Computed values

optB88-vdW gives YScGaN3 (C2/m) (lattice parameters set to YScAlN3 values) a hole mass (harmonic mean over directions) of 0.451 m_e.
DFT-LDA predicts that L12 Pt3Fe (remark: not the ground state) has a magnetic moment of 1.00 μB per atom. Experimentally, Fe0.25Pt0.75 (alloy, Fm-3m) has a saturation moment per atom of 0.94 μB (4.2 K, magnetization).
DFT (PBE) predicts that TaNb3As2P2 (Cm) has a formation energy of -0.83 eV per atom.
PET-OMat-S (machine-learned potential) gives V3Si4As2 (C222) a formation energy of -0.30 eV per atom.